Computed values

Compound & Space group & Theory & Formation energy [eV per atom] & experimental value \\
\hline
helvine (Mn4Be3Si3O12S) & - & LAK & -2.65 & - \\
orthorhombic platinum silicide & Pnma & BEEF-vdW, with its ensemble's spread & -0.59 & formation enthalpy -120 kJ/mol (298.15 K) \\